First-principles data

tetragonal Na2Au [I4/mcm], (101)-oriented surface, d_slab = 10.9 Å | vdW-DF-cx | density of electronic states g(E) within roughly 0.2 eV on either side of the Fermi level 0.298 states/eV per atom
Hf3Zr2N5 [Immm] | DFT-LDA | density of electronic states g(E) within roughly 0.2 eV on either side of the Fermi level 0.292 states/eV per atom
rhombohedral ZrCl [R-3m] | optB88-vdW (remark: doubtful) | density of electronic states g(E) within roughly 0.2 eV on either side of the Fermi level 0.233 states/eV per atom
rhombohedral TaNbC2 [R-3m], (11-20)-oriented surface, d_slab = 4.7 Å | r²SCAN+SOC | density of electronic states g(E) within roughly 0.2 eV on either side of the Fermi level 0.493 states/eV per atom
monoclinic AuCuAl2 [P21/m], (100)-oriented surface, d_slab = 18.6 Å | DFT-LDA | density of electronic states g(E) within roughly 0.2 eV on either side of the Fermi level 0.252 states/eV per atom
monoclinic NbWCN [Cm], (010)-oriented surface, d_slab = 5.8 Å | DFT-LDA | density of electronic states g(E) within roughly 0.2 eV on either side of the Fermi level 0.650 states/eV per atom
HfTa2C3, (001)-oriented slab, ≈10-Å-thick layer, film plane {110} in the underlying cubic frame | r2SCAN meta-GGA | density of electronic states g(E) within roughly 0.2 eV on either side of the Fermi level 0.342 states/eV per atom
monoclinic NiFe [C2/m] | DFT (PBEsol) | density of electronic states g(E) within roughly 0.2 eV on either side of the Fermi level 0.865 states/eV per atom | avg. Fermi velocity vF 3.000 10⁵ m/s | spin polarization around the Fermi energy -56.82 % | maximum site-projected spin moment 2.526 μ_B [observed: NiFe (alloy, Fm-3m): ordered moment 2.6 μB (for Fe, neutron diffuse scattering)]
AuSn4, (001)-oriented slab, ~10 Å thick | PW91 | density of electronic states g(E) within roughly 0.2 eV on either side of the Fermi level 0.461 states/eV per atom
CrB-type NiB, (100)-oriented surface, d_slab = 4.3 Å | DFT (PBEsol) | density of electronic states g(E) within roughly 0.2 eV on either side of the Fermi level 0.564 states/eV per atom
cubic Mg2AgZn [Fm-3m], (110)-oriented surface, d_slab = 7.0 Å | DFT (PBE) | density of electronic states g(E) within roughly 0.2 eV on either side of the Fermi level 0.407 states/eV per atom
tetragonal ZrTiN2 [P4/mmm] | LDA (VWN) | density of electronic states g(E) within roughly 0.2 eV on either side of the Fermi level 0.405 states/eV per atom | avg. Fermi velocity vF 7.481 10⁵ m/s
bcc Au, (111)-oriented surface, d_slab = 4.8 Å | DFT-LDA (remark: doubtful) | density of electronic states g(E) within roughly 0.2 eV on either side of the Fermi level 0.237 states/eV per atom
orthorhombic ZrTiSi2 [Pmn21], (010)-oriented surface, d_slab = 6.8 Å | r2SCAN meta-GGA | density of electronic states g(E) within roughly 0.2 eV on either side of the Fermi level 0.463 states/eV per atom
orthorhombic CrB4 [Immm], (110)-oriented surface, d_slab = 4.8 Å | DFT-LDA (remark: doubtful) | density of electronic states g(E) within roughly 0.2 eV on either side of the Fermi level 0.495 states/eV per atom
monoclinic PtNiGe2 [P21/m] | r²SCAN+rVV10 | density of electronic states g(E) within roughly 0.2 eV on either side of the Fermi level 0.359 states/eV per atom
SnBi [I-4m2], (100) surface, 12.4 Å film | r2SCAN meta-GGA | density of electronic states g(E) within roughly 0.2 eV on either side of the Fermi level 0.476 states/eV per atom
cubic ZrN, (110)-oriented surface, d_slab = 8.0 Å | DFT (PBE) | density of electronic states g(E) within roughly 0.2 eV on either side of the Fermi level 0.527 states/eV per atom
trigonal PtNi2 [P-3m1], (10-11)-oriented surface, d_slab = 10.7 Å | DFT (PBEsol) | density of electronic states g(E) within roughly 0.2 eV on either side of the Fermi level 1.633 states/eV per atom | spin polarization around the Fermi energy -69.15 % | maximum site-projected spin moment 0.788 μ_B
FeB-type TiSi [Pnma], (001)-oriented surface, d_slab = 5.0 Å | DFT (PBE) | density of electronic states g(E) within roughly 0.2 eV on either side of the Fermi level 1.267 states/eV per atom
hexagonal Ge [P63/mmc], (0001)-oriented surface, d_slab = 17.4 Å | LDA (VWN) | density of electronic states g(E) within roughly 0.2 eV on either side of the Fermi level 0.380 states/eV per atom
hcp Y [P63/mmc], (10-10)-oriented surface, d_slab = 15.6 Å | DFT-LDA | density of electronic states g(E) within roughly 0.2 eV on either side of the Fermi level 2.010 states/eV per atom
Ta2Si [I4/mcm], (101) surface, 3.9 Å film | DFT (PBE) | density of electronic states g(E) within roughly 0.2 eV on either side of the Fermi level 0.873 states/eV per atom
CoI2 [P-3m1], sheet, 2 layers | DFT-LDA | density of electronic states g(E) within roughly 0.2 eV on either side of the Fermi level 0.915 states/eV per atom | spin polarization around the Fermi energy 90.51 % | maximum site-projected spin moment 0.844 μ_B